Calculated properties

We ran DFT (PBEsol) on Ti2Au2C (R-3m) and found that its density of states within about 0.2 eV of the Fermi energy is 0.469 states/eV per atom, its GH is 66.81 GPa, its aggregate Young's modulus Y (VRH) is 177.1 GPa, its C11 is 251.3 GPa, its C12 is 114.2 GPa and its C13 is 126.0 GPa.

When TiPdSi (P-62m) is calculated with DFT-LDA (remark: doubtful: it includes the strain energy of another functional's geometry), the ΔHf is -0.88 eV atom⁻¹.

We ran DFT (PBEsol) on YLuV₂O₈ (I4̄) and found that its ΔHf is -3.04 eV atom⁻¹.

When Ta₄AuIn₃ (P4/mmm) is calculated with DFT (PBEsol), the calculated band gap is 0.00 eV.

When ZnCdGa₄O₈ (C2/m) (+3.6% shear deformation between [001] and [010]) is calculated with r2SCAN meta-GGA, the static εr is 12.7.

We ran AM05 on GeSi3 (Pmmn) (remark: without LO-TO splitting) and found that its top zone-centre optical mode is 498 cm^-1. Experimentally, Si0.75Ge0.25 (diamond-type random alloy, Fd-3m) has a highest zone-centre phonon of 502 cm⁻¹ (film, 300 K, Raman scattering).

When InGaAl₂N₄ (Pmm2) is calculated with r2SCAN meta-GGA, the wavenumber of the lowest-lying optical phonon at the Brillouin zone centre (negative if imaginary) is 123.6 cm^-1, the average electronic part of the relative permittivity is 5.214 and the n_avg (long-wavelength limit, mean over directions) is 2.284.

We ran rVV10 on Ti2SnS5Te (P1) and found that its density of states within about 0.2 eV of the Fermi energy is 0.297 states/eV per atom, its GH is 15.95 GPa, its aggregate Young's modulus Y (VRH) is 41.39 GPa and its isotropic Poisson ratio (VRH) is 0.298.

We ran WC on Ca₄BiSeSI (I4̄m2) and found that its cell volume per atom is 28.6 A^3/atom.

When Ca₃YLu₂Ni₆ (Cmmm) (with the lattice vectors of Ca₃YLu₂Rh₆) is calculated with BEEF-vdW, the calculated band gap is 0.00 eV.

When SrMg₃SnN₄ (Cm) is calculated with SCAN, the calculated band gap is 1.33 eV.

We ran DFT (PBEsol) on Ti4SiN3 (R-3m) and found that its cell volume per atom is 10.8 A^3/atom.